Q: What does GW (G0W0@PBE) give for RuPt (#123) ([001], [100] shear strain component = +1.12%)?
A: The theoretical VBM–CBM gap is 0.00 eV.

Task: estimate the r2SCAN result for B2 TiPd (#221) (5 GPa).
Answer: V/N 15.3 A^3/atom
Experimentally, TiPd (Pm-3m) at ambient pressure has a volume of 16.08 Å³/atom (diffraction).

Task: estimate the r2SCAN+SOC result for Mg2ZrTaN4 (#74) (ordering with Imma symmetry, 46% of pairs unlike) (remark: doubtful: it includes the strain energy of another functional's geometry).
Answer: E_form -1.43 eV/atom

Q: What does PET-OMat-S (machine-learned potential) give for Ag3Mn3VS8 (#166) (remark: without LO-TO splitting)?
A: The highest-frequency Γ mode without LO–TO splitting is 292 cm^-1.

Q: What does PBEsol give for TiFe5 (#216)?
A: The bulk modulus B0 is 188 GPa.

Q: What does r2SCAN+SOC give for Zr2GaB (#166) (biaxially strained by +0.5% in the (11-20) plane)?
A: The electronic DOS in a window of about ±0.2 eV centered on the Fermi energy is 0.441 states/eV per atom, the mean magnitude of the group velocity on the Fermi surface is 4.904 10⁵ m/s, the ΔE vs. the undeformed cell is 0.605 meV atom⁻¹ and the average in-plane normal stress (+ tensile, − compressive) is 1.068 GPa.

Task: estimate the PBEsol+DMFT result for Ti4CoAg (#123).
Answer: largest persistent d-electron local moment in the paramagnet 0.322 μB, largest instantaneous d-shell moment m_inst 1.682 μB and quasiparticle mass enhancement 1.334

Q: What does PBEsol give for TlRhS2 (#160)?
A: The E_form is -0.47 eV/atom.

Q: What does HSE06+D3(BJ) give for AgAuS (#46)?
A: The onset of the high-absorption region (α ≥ 10/μm) is 2.095 eV, the reflectivity at 589 nm is 31.04 %, the refractive index n (λ = 589 nm) is 3.442, the optical constant k at λ = 589 nm is 0.482, the refractive index n (λ = 193 nm) is 1.727 and the optical constant k at λ = 193 nm is 1.687.

Q: What does r2SCAN+rVV10 give for Sr2Pb4O4BrCl3 (P1) (-3% biaxial strain in the (001) plane, other dimensions held)?
A: The average nearest-neighbor distance is 2.463 Å, the minimum first-shell distance around Cl is 2.832 Å and the d_max from Cl to its first coordination shell is 2.882 Å.

Q: What does r2SCAN give for YGa2Sb (#123)?
A: The E_form is -0.52 eV/atom.

Task: estimate the BEEF-vdW result for Ca6Cd2N (#225) (biaxially strained by -1% in the (111) plane).
Answer: electronic DOS in a window of about ±0.2 eV centered on the Fermi energy 0.811 states/eV per atom, ΔE vs. the undeformed cell 1.348 meV atom⁻¹ and average in-plane normal stress (+ tensile, − compressive) -0.703 GPa

Task: estimate the r2SCAN result for YAu2Zn5 (#71).
Answer: V/N 17.6 A^3/atom

Task: estimate the HSEsol result for Cr2SbTe6 (P-31m).
Answer: largest atomic spin magnetic moment 3.121 μB

Task: estimate the PBEsol result for LuFeNO (#123) (spin spiral, turn angle 90°).
Answer: average nearest-neighbor distance 2.144 Å

Q: What does SCAN+rVV10 give for ZrTaSTe3 (#156) (biaxially strained by -1.5% in the (0001) plane)?
A: The V/N is 26.0 A^3/atom.

Task: estimate the r2SCAN-L result for Hf2N (dihafnium nitride) (#136).
Answer: electronic DOS in a window of about ±0.2 eV centered on the Fermi energy 0.414 states/eV per atom

Q: What does r2SCAN+D3(BJ) give for CS2 (carbon bisulfide) (#136) (biaxially strained by +2.25% in the (001) plane)?
A: The V/N is 27.4 A^3/atom.

Q: What does MACE-MPA-0 (machine-learned potential) give for SrMg6Zn4 (#187)?
A: The lowest Γ-point phonon frequency excluding acoustic modes (imaginary reported as negative) is 68.29 cm^-1.

Q: What does r2SCAN give for RhSn2 (Cmce) (+2% uniaxial strain along [100], other dimensions held) (remark: doubtful: the average over energy may be far from the value at the Fermi level itself, and can even change the other way)?
A: The electronic DOS in a window of about ±0.4 eV centered on the Fermi energy is 0.355 states/eV per atom.

Q: What does HSE06 give for NaAgTlPO4 (I-4)?
A: The V/N is 15.0 A^3/atom.

Q: What does TPSS give for HgIn4P4S (#160)?
A: The hole eff. mass (directional harmonic avg.) is 0.141 m_0.

Task: estimate the HSE06 result for BaCaCdSb2 (Cmc21) (+3% uniaxial strain along [100]).
Answer: V/N 33.8 A^3/atom

Q: What does SevenNet-0+D3(BJ) (machine-learned potential) give for Ga8TeSe4S3 (#156) (4 GPa)?
A: The V/N is 21.6 A^3/atom.